DFT results

* δ-YH2: r²SCAN phonon-limited resistivity at 300 K along the most conductive direction (r2SCAN) 15.97 micro-ohm cm, resistivity anisotropy ρ_max/ρ_min (r2SCAN) 1, electron-phonon resistivity at 77 K in the Ziman approximation 2.08 micro-ohm cm, temperature coefficient of the phonon-limited resistivity at 300 K in r2SCAN 0.41 % per K, r2SCAN Drude scattering time τ at 300 K 13.6 fs, ħω_p (r²SCAN) 4.75 eV [experiment: YH2 (Fm-3m): plasma energy = 4.45 eV (film, ellipsometry)]
* Zr2PdSb3 (P-4m2): r²SCAN phonon-limited resistivity at 300 K along the most conductive direction (r2SCAN) 28.67 micro-ohm cm
* tetragonal LaCoGeSi2 (I4mm, No. 107): r²SCAN phonon-limited resistivity at 300 K along the most conductive direction (r2SCAN) 32.42 micro-ohm cm, resistivity anisotropy ρ_max/ρ_min (r2SCAN) 1.21, ρ_ph(77 K) from Ziman's formula with r2SCAN 4.24 micro-ohm cm, temperature coefficient of the phonon-limited resistivity at 300 K in r2SCAN 0.381 % per K, electron momentum relaxation time at 300 K (Drude model) 11.9 fs, ħω_p (r²SCAN) 3.45 eV
* monoclinic RbPd2Sb2 (C2/m, No. 12): r²SCAN phonon-limited resistivity at 300 K along the most conductive direction (r2SCAN) 33.97 micro-ohm cm, resistivity anisotropy ρ_max/ρ_min (r2SCAN) 19.14, ρ_ph(77 K) from Ziman's formula with r2SCAN 11.46 micro-ohm cm, temperature coefficient of the phonon-limited resistivity at 300 K in r2SCAN 0.342 % per K, r2SCAN Drude scattering time τ at 300 K 9.3 fs, ħω_p (r²SCAN) 3.17 eV
* Sc2SbTe (P63/mmc): r²SCAN phonon-limited resistivity at 300 K along the most conductive direction (r2SCAN) 27.03 micro-ohm cm
* hexagonal ZrMoP (P-62m, No. 189): r²SCAN phonon-limited resistivity at 300 K along the most conductive direction (r2SCAN) 33.53 micro-ohm cm
* tetragonal BaIn4 (I4/mmm, No. 139): r²SCAN phonon-limited resistivity at 300 K along the most conductive direction (r2SCAN) 22.10 micro-ohm cm, resistivity anisotropy ρ_max/ρ_min (r2SCAN) 2.86, ρ_ph(77 K) from Ziman's formula with r2SCAN 6.41 micro-ohm cm, temperature coefficient of the phonon-limited resistivity at 300 K in r2SCAN 0.34 % per K, electron momentum relaxation time at 300 K (Drude model) 11.4 fs, ħω_p (r²SCAN) 3.90 eV
* Hf2CP (P63/mmc): r²SCAN phonon-limited resistivity at 300 K along the most conductive direction (r2SCAN) 18.73 micro-ohm cm, resistivity anisotropy ρ_max/ρ_min (r2SCAN) 5.46, ρ_ph(77 K) from Ziman's formula with r2SCAN 2.97 micro-ohm cm, temperature coefficient of the phonon-limited resistivity at 300 K in r2SCAN 0.42 % per K, r2SCAN Drude scattering time τ at 300 K 9.2 fs, ħω_p (r²SCAN) 4.54 eV
* trigonal Ni4Be3Si3 (P-3m1, No. 164): r²SCAN phonon-limited resistivity at 300 K along the most conductive direction (r2SCAN) 5.76 micro-ohm cm, resistivity anisotropy ρ_max/ρ_min (r2SCAN) 1.87, ρ_ph(77 K) from Ziman's formula with r2SCAN 0.47 micro-ohm cm, temperature coefficient of the phonon-limited resistivity at 300 K in r2SCAN 0.436 % per K, r2SCAN Drude scattering time τ at 300 K 23.6 fs, ħω_p (r²SCAN) 5.51 eV
* hexagonal Th3OsGa2Al3 (P-62m, No. 189): r²SCAN phonon-limited resistivity at 300 K along the most conductive direction (r2SCAN) 41.07 micro-ohm cm, resistivity anisotropy ρ_max/ρ_min (r2SCAN) 1.78, ρ_ph(77 K) from Ziman's formula with r2SCAN 10.51 micro-ohm cm, temperature coefficient of the phonon-limited resistivity at 300 K in r2SCAN 0.35 % per K, electron momentum relaxation time at 300 K (Drude model) 11.7 fs, ħω_p (r²SCAN) 2.68 eV
* tetragonal ThBi2 (P4/nmm, No. 129): r²SCAN phonon-limited resistivity at 300 K along the most conductive direction (r2SCAN) 15.96 micro-ohm cm
* tetragonal ThNi2Si2 (I4/mmm, No. 139): r²SCAN phonon-limited resistivity at 300 K along the most conductive direction (r2SCAN) 11.81 micro-ohm cm, resistivity anisotropy ρ_max/ρ_min (r2SCAN) 2.02, ρ_ph(77 K) from Ziman's formula with r2SCAN 2.79 micro-ohm cm, temperature coefficient of the phonon-limited resistivity at 300 K in r2SCAN 0.37 % per K, r2SCAN Drude scattering time τ at 300 K 12.1 fs, ħω_p (r²SCAN) 4.76 eV
* tetragonal La2LuSn (P4/mmm, No. 123): r²SCAN phonon-limited resistivity at 300 K along the most conductive direction (r2SCAN) 73.81 micro-ohm cm, resistivity anisotropy ρ_max/ρ_min (r2SCAN) 1.12, ρ_ph(77 K) from Ziman's formula with r2SCAN 18.00 micro-ohm cm, temperature coefficient of the phonon-limited resistivity at 300 K in r2SCAN 0.34 % per K, r2SCAN Drude scattering time τ at 300 K 4.8 fs, ħω_p (r²SCAN) 3.56 eV
* orthorhombic ThBN (Cmcm, No. 63): r²SCAN phonon-limited resistivity at 300 K along the most conductive direction (r2SCAN) 8.38 micro-ohm cm, resistivity anisotropy ρ_max/ρ_min (r2SCAN) 23.49, ρ_ph(77 K) from Ziman's formula with r2SCAN 1.32 micro-ohm cm, temperature coefficient of the phonon-limited resistivity at 300 K 0.47 % per K, r2SCAN Drude scattering time τ at 300 K 13.3 fs, ħω_p (r²SCAN) 4.85 eV
* ZrNi2Ga5 (I4/mmm): r²SCAN phonon-limited resistivity at 300 K along the most conductive direction (r2SCAN) 18.28 micro-ohm cm, resistivity anisotropy ρ_max/ρ_min (r2SCAN) 1.68, ρ_ph(77 K) from Ziman's formula with r2SCAN 3.51 micro-ohm cm, temperature coefficient of the phonon-limited resistivity at 300 K in r2SCAN 0.358 % per K, electron momentum relaxation time at 300 K (Drude model) 12.0 fs, ħω_p (r²SCAN) 4.39 eV
* tetragonal ScCo2B2 (I4/mmm, No. 139): r²SCAN phonon-limited resistivity at 300 K along the most conductive direction (r2SCAN) 9.03 micro-ohm cm, resistivity anisotropy ρ_max/ρ_min (r2SCAN) 1.56, ρ_ph(77 K) from Ziman's formula with r2SCAN 0.85 micro-ohm cm, temperature coefficient of the phonon-limited resistivity at 300 K in r2SCAN 0.437 % per K, electron momentum relaxation time at 300 K (Drude model) 15.6 fs, ħω_p (r²SCAN) 5.14 eV
* orthorhombic Pd3In (Pmmn, No. 59): r²SCAN phonon-limited resistivity at 300 K along the most conductive direction (r2SCAN) 5.39 micro-ohm cm, resistivity anisotropy ρ_max/ρ_min (r2SCAN) 1.08, ρ_ph(77 K) from Ziman's formula with r2SCAN 1.01 micro-ohm cm, temperature coefficient of the phonon-limited resistivity at 300 K in r2SCAN 0.351 % per K, r2SCAN Drude scattering time τ at 300 K 29.2 fs, ħω_p (r²SCAN) 5.51 eV
* Mg2Ni2Ga3Al (Cm): r²SCAN phonon-limited resistivity at 300 K along the most conductive direction (r2SCAN) 8.71 micro-ohm cm, resistivity anisotropy ρ_max/ρ_min (r2SCAN) 2.2, ρ_ph(77 K) from Ziman's formula with r2SCAN 1.58 micro-ohm cm, temperature coefficient of the phonon-limited resistivity at 300 K in r2SCAN 0.368 % per K, r2SCAN Drude scattering time τ at 300 K 13.5 fs, ħω_p (r²SCAN) 5.80 eV
* cubic Ta2ReOs (Fm-3m, No. 225): r²SCAN phonon-limited resistivity at 300 K along the most conductive direction (r2SCAN) 42.41 micro-ohm cm, resistivity anisotropy ρ_max/ρ_min (r2SCAN) 1, ρ_ph(77 K) from Ziman's formula with r2SCAN 7.13 micro-ohm cm, temperature coefficient of the phonon-limited resistivity at 300 K in r2SCAN 0.355 % per K, r2SCAN Drude scattering time τ at 300 K 4.7 fs, ħω_p (r²SCAN) 4.96 eV
* tetragonal NiCuZn (I4mm, No. 107): r²SCAN phonon-limited resistivity at 300 K along the most conductive direction (r2SCAN) 3.08 micro-ohm cm, resistivity anisotropy ρ_max/ρ_min (r2SCAN) 1.37, ρ_ph(77 K) from Ziman's formula with r2SCAN 0.57 micro-ohm cm, temperature coefficient of the phonon-limited resistivity at 300 K in r2SCAN 0.36 % per K, r2SCAN Drude scattering time τ at 300 K 31.7 fs, ħω_p (r²SCAN) 6.40 eV
* hexagonal LaAu2 (P6/mmm, No. 191): r²SCAN phonon-limited resistivity at 300 K along the most conductive direction (r2SCAN) 29.24 micro-ohm cm, resistivity anisotropy ρ_max/ρ_min (r2SCAN) 1.38, ρ_ph(77 K) from Ziman's formula with r2SCAN 7.45 micro-ohm cm, temperature coefficient of the phonon-limited resistivity at 300 K in r2SCAN 0.339 % per K, r2SCAN Drude scattering time τ at 300 K 6.1 fs, ħω_p (r²SCAN) 4.98 eV
* rhombohedral Sc2NS (R-3m, No. 166): r²SCAN phonon-limited resistivity at 300 K along the most conductive direction (r2SCAN) 21.93 micro-ohm cm, resistivity anisotropy ρ_max/ρ_min (r2SCAN) 1.8, ρ_ph(77 K) from Ziman's formula with r2SCAN 1.46 micro-ohm cm, temperature coefficient of the phonon-limited resistivity at 300 K in r2SCAN 0.443 % per K, r2SCAN Drude scattering time τ at 300 K 10.1 fs, ħω_p (r²SCAN) 4.33 eV
* rhombohedral LaI (R-3m, No. 166): r²SCAN phonon-limited resistivity at 300 K along the most conductive direction (r2SCAN) 27.47 micro-ohm cm, resistivity anisotropy ρ_max/ρ_min (r2SCAN) 8.84, ρ_ph(77 K) from Ziman's formula with r2SCAN 8.64 micro-ohm cm, temperature coefficient of the phonon-limited resistivity at 300 K in r2SCAN 0.34 % per K, r2SCAN Drude scattering time τ at 300 K 12.5 fs, ħω_p (r²SCAN) 3.17 eV
* rhombohedral Sc2B3H (R-3m, No. 166): r²SCAN phonon-limited resistivity at 300 K along the most conductive direction (r2SCAN) 12.76 micro-ohm cm, resistivity anisotropy ρ_max/ρ_min (r2SCAN) 1.54, ρ_ph(77 K) from Ziman's formula with r2SCAN 0.57 micro-ohm cm, temperature coefficient of the phonon-limited resistivity at 300 K 0.52 % per K, r2SCAN Drude scattering time τ at 300 K 17.1 fs, ħω_p (r²SCAN) 4.45 eV
* hexagonal ThNi2H2 (P6/mmm, No. 191): r²SCAN phonon-limited resistivity at 300 K along the most conductive direction (r2SCAN) 12.54 micro-ohm cm
* BaMg2 (P63/mmc): r²SCAN phonon-limited resistivity at 300 K along the most conductive direction (r2SCAN) 43.30 micro-ohm cm, resistivity anisotropy ρ_max/ρ_min (r2SCAN) 3.07, ρ_ph(77 K) from Ziman's formula with r2SCAN 11.01 micro-ohm cm, temperature coefficient of the phonon-limited resistivity at 300 K in r2SCAN 0.348 % per K, r2SCAN Drude scattering time τ at 300 K 9.6 fs, ħω_p (r²SCAN) 3.02 eV
* NbSiSb (P4/nmm): r²SCAN phonon-limited resistivity at 300 K along the most conductive direction (r2SCAN) 17.21 micro-ohm cm, resistivity anisotropy ρ_max/ρ_min (r2SCAN) 1.34, ρ_ph(77 K) from Ziman's formula with r2SCAN 2.13 micro-ohm cm, temperature coefficient of the phonon-limited resistivity at 300 K in r2SCAN 0.39 % per K, r2SCAN Drude scattering time τ at 300 K 45.7 fs, ħω_p (r²SCAN) 2.39 eV
* cubic ordered Hf0.25Ti0.75Os (Im-3m, No. 229): r²SCAN phonon-limited resistivity at 300 K along the most conductive direction (r2SCAN) 4.76 micro-ohm cm, resistivity anisotropy ρ_max/ρ_min (r2SCAN) 1, ρ_ph(77 K) from Ziman's formula with r2SCAN 0.51 micro-ohm cm, temperature coefficient of the phonon-limited resistivity at 300 K in r2SCAN 0.39 % per K, r2SCAN Drude scattering time τ at 300 K 62.8 fs, ħω_p (r²SCAN) 4.04 eV
* tetragonal LaO (P4/nmm, No. 129): r²SCAN phonon-limited resistivity at 300 K along the most conductive direction (r2SCAN) 23.13 micro-ohm cm, resistivity anisotropy ρ_max/ρ_min (r2SCAN) 6.01, ρ_ph(77 K) from Ziman's formula with r2SCAN 4.24 micro-ohm cm, temperature coefficient of the phonon-limited resistivity at 300 K in r2SCAN 0.395 % per K, r2SCAN Drude scattering time τ at 300 K 25.3 fs, ħω_p (r²SCAN) 2.46 eV
* KSnC3Sb (P-3m1): r²SCAN phonon-limited resistivity at 300 K along the most conductive direction (r2SCAN) 10.44 micro-ohm cm, resistivity anisotropy ρ_max/ρ_min (r2SCAN) 231.20, ρ_ph(77 K) from Ziman's formula with r2SCAN 2.51 micro-ohm cm, temperature coefficient of the phonon-limited resistivity at 300 K in r2SCAN 0.539 % per K, r2SCAN Drude scattering time τ at 300 K 39.3 fs, ħω_p (r²SCAN) 2.82 eV
* cubic LiCa2Ga (Fm-3m, No. 225): r²SCAN phonon-limited resistivity at 300 K along the most conductive direction (r2SCAN) 75.43 micro-ohm cm, resistivity anisotropy ρ_max/ρ_min (r2SCAN) 1, ρ_ph(77 K) from Ziman's formula with r2SCAN 14.12 micro-ohm cm, temperature coefficient of the phonon-limited resistivity at 300 K in r2SCAN 0.35 % per K, r2SCAN Drude scattering time τ at 300 K 11.1 fs, ħω_p (r²SCAN) 2.42 eV
* hexagonal Th3RhAl5 (P-62m, No. 189): r²SCAN phonon-limited resistivity at 300 K along the most conductive direction (r2SCAN) 29.73 micro-ohm cm, resistivity anisotropy ρ_max/ρ_min (r2SCAN) 1.55, ρ_ph(77 K) from Ziman's formula with r2SCAN 6.22 micro-ohm cm, temperature coefficient of the phonon-limited resistivity at 300 K in r2SCAN 0.37 % per K, r2SCAN Drude scattering time τ at 300 K 15.8 fs, ħω_p (r²SCAN) 2.82 eV